First-principles data

r2SCAN+rVV10 run on Ti2CuSbO6 [R3] finished: magnetic moment = 0.0 μB per atom
r2SCAN+rVV10 run on K2SiF6 [Fm-3m] finished: E_form = -3.5 eV/atom; vs experiment: formation enthalpy = -2956 kJ/mol, or -3.4041 eV/atom (298 K)
r²SCAN run on Ru2TiO6 [C2/m], treated as non-magnetic finished: calculated density = 6.25 g/cm³, cohesive energy E_c = 5.60 eV/atom, DOS at E_F = 0.658 per eV per atom
r²SCAN run on Cu2Fe3CrO8 [P2221] finished: mean atomic volume = 10 Å³/atom
r²SCAN run on Ti4YN5 [P1] finished: mean atomic volume = 11 Å³/atom
r²SCAN run on WTiN2 [P63/mmc] finished: mean atomic volume = 10 Å³/atom
r²SCAN run on Fe3Nb5 [Cmmm] finished: largest local moment = 2.25 Bohr magnetons, J_s = 0.35 T, Fermi-level spin polarization magnitude = 27 %, energy advantage of parallel spin alignment over the best alternative arrangement = 9 meV per magnetic atom
r2SCAN+rVV10 run on WLaO5 [P21/c] finished: mean atomic volume = 13 Å³/atom
r²SCAN run on ZnMn3La2Ge4 [P-4m2] finished: rigidity modulus = 55 GPa, Young's modulus of elasticity = 134 GPa
r²SCAN run on gallium orthophosphate (GaPO4) [Cmcm] finished: mean atomic volume = 11 Å³/atom; vs experiment: GaPO4 (P3121): volume = 12.74 Å³/atom (293 K, diffraction)
G0W0@r2SCAN, with r2SCAN's spin-orbit correction run on Zn4MgTe5 [R3m], light: 520, lifetime: 1, gap: G0W0, bands: semilocal finished: calculated energy gap of the cell's light-absorbing material = 2.45 eV
r2SCAN+rVV10 run on Ni2NbAs3 [C2/m] finished: magnetic moment = 0.0 μB per atom
r2SCAN+rVV10 run on Hf2TeO6 [P21/c] finished: calculated bandgap energy = 2.6 eV
r²SCAN run on SnIrCo2 [I4/mmm] finished: calculated density = 12.72 g/cm³, E_hull (compound itself excluded from the hull) = 209 meV/atom, cohesive energy E_c = 4.88 eV/atom, DOS at E_F = 0.54 per eV per atom
r2SCAN+U run on ScNiCaO4 [Pc] finished: calculated density = 4.54 g/cm³, E_hull (compound itself excluded from the hull) = 45 meV/atom
r2SCAN+rVV10 run on GaCoSb2 [Cm] finished: mean atomic volume = 21 Å³/atom
r²SCAN run on Al2PtMn [P4/mmm] finished: rigidity modulus = 74 GPa, Young's modulus of elasticity = 186 GPa
r2SCAN+rVV10 run on AuCoCuSe3 [Pca21] finished: E_form = -0.2 eV/atom
r²SCAN run on ScCuS2 [P3m1], (01-11) face (remark: may be polar) finished: surface energy γ = 0.6 J/m^2
r2SCAN+rVV10 run on MnTaNb2S6 [P21] (remark: the magnetic order is undecided) finished: magnetic moment = 0.0 μB per atom
r2SCAN+rVV10 run on GeB2Se5 [P-1] finished: mean atomic volume = 24 Å³/atom
r2SCAN+rVV10 run on TiGeNbTe4 [P-1] finished: E_form = -0.6 eV/atom
r²SCAN run on Ta2In2O5 [Amm2] finished: magnetic moment = 0.0 μB per atom
r2SCAN+rVV10 run on Ni2Sb2Te5 [P3] finished: magnetic moment = 0.0 μB per atom